Computed values

Task: estimate the GGA-PBEsol result for VRuGe (vanadium ruthenium germanide) (#216).
Answer: density 7.88 g/cm³ and states at Fermi level 1.64 per eV per atom

Task: estimate the r²SCAN result for Ba2RuO6B (#160).
Answer: density 5.79 g/cm³, energy above competing phases 59 meV/atom and cohesive energy 5.72 eV/atom

Q: What does HSE give for cubic ZrN?
A: The density is 7.36 g/cm³.
Measurements on it find a density of 7.09 g/cm³ (cubic, 298 K).

Task: estimate the derived from the RPA on formation and cohesion (on PBEsol's orbitals) result for CuCd2InS4 (copper cadmium indium sulfide) (#121).
Answer: formation energy per S atom by the RPA -1.36 eV

Task: estimate the r2SCAN with independent particles and HSE06's gap, at 589 nm result for CuNbO3 (C2/m) (gap: HSE06, wavelength: 589, thickness: 500).
Answer: refractive index at 589 nm, if that lies below the direct gap 2.60 and birefringence at 589 nm, if that lies below the direct gap 0.297

Task: estimate the r²SCAN result for W2Ni3Si (tungsten nickel silicide) (#194).
Answer: formation energy -0.30 eV/atom

Q: What does GGA-PBE give for Cs2NaGaF6 (Fm-3m)?
A: The density is 4.52 g/cm³, the energy above competing phases is 9 meV/atom and the cohesive energy is 4.00 eV/atom.

Q: What does DD-r2SCANH with spin-orbit coupling give for CdScInS4 (cadmium scandium indium sulfide) (#74)?
A: The excess of the least direct gap over the band gap by DD-r2SCANH is 0.00 eV.

Q: What does GGA-PBE give for Mn2GeSe4 (#111)?
A: The volume is 25.4 Å³/atom.
Experimentally, Mn2GeSe4 (Pnma) has a volume of 23.35 Å³/atom (diffraction).

Q: What does r2SCAN linear response, mean field give for BaCoS2 (barium cobalt sulfide) (#122)?
A: The mean-field Néel temperature by linear response is 338 K.

Q: What does GGA-PBE give for TlIn3Cl4 (Pm-3m)?
A: The net magnetic moment is 0.00 μB/atom.

Q: What does r²SCAN give for Mg2NbN3 (magnesium niobium nitride) (#36)?
A: The shear modulus is 52 GPa and the Young's modulus is 138 GPa.

Q: What does the RPA on the volume (on PBEsol's orbitals) give for chalcopyrite NaPN2 (#122)?
A: The volume by the RPA is 10.75 Å³ per atom.
In the lab, it shows a volume of 10.78 Å³/atom (diffraction).

Task: estimate the GGA-PBE result for Dy3PtAl3Si2 (dysprosium platinum aluminum silicide) (#189) (remark: 4f moments left out).
Answer: net magnetic moment 0.00 μB/atom

Q: What does GGA-PBE give for KBaInP2 (Cmc21)?
A: The density is 3.70 g/cm³ and the cohesive energy is 3.04 eV/atom.

Task: estimate the DD-r2SCANH with spin-orbit coupling result for RbClO4Ne (#216).
Answer: calculated band gap 11.09 eV

Q: What does r²SCAN give for PbCu2O3 (lead copper oxide) (#15)?
A: The density is 7.79 g/cm³, the energy above competing phases is 38 meV/atom and the cohesive energy is 4.08 eV/atom.

Q: What does r2SCAN+U give for K2NaFeF6 (Fm-3m)?
A: The formation energy is -2.97 eV/atom.

Task: estimate the r²SCAN result for LiMoO2 (lithium molybdenum oxide) (#11).
Answer: net magnetic moment 0.00 μB/atom

Q: What does r²SCAN give for AgMn3CrSe5 (silver manganese chromium selenide) (#160) (remark: the magnetic order is undecided)?
A: The largest atomic moment is 4.31 μB, the magnetisation is 0.45 T, the size of the spin polarisation at Fermi level is 99 % and the lead of parallel spins over the best other order is -77 meV per magnetic atom.

Q: What does HSE give for RbTlO2 (rubidium thallium oxide) (#166)?
A: The calculated band gap is 2.08 eV.

Q: What does r2SCAN+rVV10 give for SrHgBr4 (strontium mercury bromide) (#88)?
A: The density is 5.28 g/cm³, the energy above competing phases is 22 meV/atom and the cohesive energy is 2.90 eV/atom.

Task: estimate the r²SCAN result for Cr2CsNS2 (#25).
Answer: formation energy -1.00 eV/atom

Q: What does r²SCAN give for AgFeS2 (silver iron sulfide) (#26)?
A: The density is 4.55 g/cm³ and the cohesive energy is 3.79 eV/atom.
When AgFeS2 (chalcopyrite, I-42d) is measured, the density is 4.53 g/cm³.